- Nb3Mo3C4 (space group P4mm), -0.8% biaxial strain in the (001) plane: MACE-MPA-0 (machine-learned potential) ΔE vs. the undeformed cell 2.875 meV/atom, ⟨σ∥⟩ (tension positive) -4.712 GPa
- monoclinic ordered ZnGeAs0.5P1.5 (space group C2), at 3 gigapascals: PBE+D3 (remark: doubtful) electron effective mass m* 0.37 m0
- NbWS2Se2, sheet, -0.75% in-plane biaxial strain: DFT (PBEsol) electronic density of states near the Fermi level (within about 0.2 eV) 0.579 states/eV per atom
- monoclinic ordered SrHf0.5Zr0.5O3 (space group C2/m): MACE-MPA-0+D3(BJ) (machine-learned potential) bulk modulus B0 159 GPa
- Ti4In2CO (space group P-3m1): MACE-MPA-0 (machine-learned potential) formation enthalpy -1.04 eV per atom
- trigonal In2GaAsSb2 (space group P3m1): RPBE V/N 33.2 Å^3/atom
- monoclinic Sr4RuIrO8 (space group C2/m), biaxial ε∥ = -3%, (010) plane: DFT (PBEsol) electronic density of states near the Fermi level (within about 0.4 eV) 0.436 states/eV per atom, ⟨σ∥⟩ (tension positive) -8.817 GPa, spin polarisation in the vicinity of the Fermi level -0.56 %
- Hf2TiO6 (space group Immm), at 8 GPa: DFT (PBE) calculated electronic band gap 1.76 eV
- hexagonal Mo3NbS8 (space group P-6m2): GFN1-xTB (tight binding) (remark: doubtful: it relaxed to a cell whose proportions differ from the given one's by over 8%) V/N 17.4 Å^3/atom
- orthorhombic MnFe3 (space group Cmmm): DFT-LDA electronic density of states near the Fermi level (within about 0.2 eV) 1.624 states/eV per atom, Fermi-surface average of vF 3.018 10⁵ m/s
- cubic NiSn (space group Pm-3m): DFT (PBEsol) V/N 15.7 Å^3/atom; vs measured: NiSn (P63/mmc): volume = 18.18 Å³/atom (diffraction)
- trigonal ordered In0.5Al0.5P0.5As0.5 (space group P3m1), (0001) in-plane biaxial strain of +1%, no out-of-plane cell relaxation: GFN1-xTB (tight binding) ΔE vs. the undeformed cell 2.098 meV/atom, ⟨σ∥⟩ (tension positive) 1.450 GPa
- Al3BP4 (space group R3m), on the lattice of Al3BAs4: DFT-LDA hole eff. mass (directional harmonic avg.) 0.278 m0
- monoclinic Co10Rh5Ni (space group Pm): PET-OMat-S (machine-learned potential) arithmetic mean of the Voigt and Reuss shear moduli 87.14 GPa, E_VRH 212.3 GPa
- tetragonal NiF2 (nickel fluoride) (space group P4_2/mnm), at the lattice parameters of MnF2: DFT (PBEsol) maximum spin magnetic moment on a single atom 1.640 Bohr magnetons; vs measured: unstrained NiF2 (rutile, P42/mnm): ordered moment = 2 μB (for Ni)
- monoclinic Ta2Ru2RhCo3 (space group C2/m): LDA (VWN) electronic density of states near the Fermi level (within about 0.2 eV) 1.005 states/eV per atom